ordered Sn0.5Ge0.5Se (#11) by rev-vdW-DF2 => volume 25.5 Å³ per atom
BaCr2O5 (barium chromium oxide) (#59) by r²SCAN => volume 14.1 Å³ per atom
Ga7P2As4Sb (#160) by PBEsol => volume 22.7 Å³ per atom
orthorhombic I (Cmce) by PET-MAD-S 1.6+D3(BJ) (machine-learned potential) => volume 40.4 Å³ per atom [lab value: volume = 42.63 Å³/atom (diffraction)]
Cd4ZnHgSe5Te (#8), uniaxial [001] strain of +1.5% by Stillinger-Weber (force field) => volume 28.0 Å³ per atom
TiPdSi (titanium palladium silicide) (#189) by mBEEF => volume 14.5 Å³ per atom
Ni11Si5 (nickel silicide) (#221) by r2SCAN+rVV10 => volume 10.5 Å³ per atom
BiGaSeO6 (P312) by PBEsol => volume 12.1 Å³ per atom
ordered Ta0.5Nb0.5Pd2 (#65), -2% isotropic strain within the (001) plane by PBEsol => volume 15.1 Å³ per atom
SrPdBr6 (strontium palladium bromide) (#166) by r²SCAN => volume 34.2 Å³ per atom
BaNiPdP4 (barium nickel palladium phosphide) (#119), uniaxial [100] strain of -1.5% by r²SCAN => volume 18.7 Å³ per atom
Mg2Zn5Se2Te5 (R3m) by r²SCAN => volume 28.1 Å³ per atom
FeZrF6 (iron zirconium fluoride) (#123), P4/mmm configuration, 33% heteroatomic pairs by PET-OMat-S (machine-learned potential) => volume 18.2 Å³ per atom
SrGeS2O8 (#166) by PBEsol => volume 12.3 Å³ per atom
Pb3Si3N8 (#174) by PET-OMAD-S (machine-learned potential) => volume 13.6 Å³ per atom
InRuO3 (indium ruthenium oxide) (#62) by TM => volume 11.3 Å³ per atom
Zr-Pd compound Zr3Pd (#223) by HSE06 => volume 20.4 Å³ per atom
stannite copper cadmium germanium selenide (#121), uniaxial [110] strain of -1.2% by SOGGA => volume 22.3 Å³ per atom
BeHg3S4 (P-43m), +2.4% biaxial strain in the (001) plane by HSE06 => volume 22.9 Å³ per atom
PdAgSn6 (R-3) by HSE06 => volume 25.0 Å³ per atom
ordered Sn1.5SiGe0.5N4 (#8) by LDA => volume 10.7 Å³ per atom
CsRbPdSe2 (cesium rubidium palladium selenide) (#12), C2/m configuration, 36% heteroatomic pairs by PET-OMat-S (machine-learned potential) => volume 32.0 Å³ per atom
Rh2CuGe (rhodium copper germanide) (#225) by SevenNet-0 (machine-learned potential) => volume 13.5 Å³ per atom
CoPdO3 (R-3) by PBEsol => volume 9.7 Å³ per atom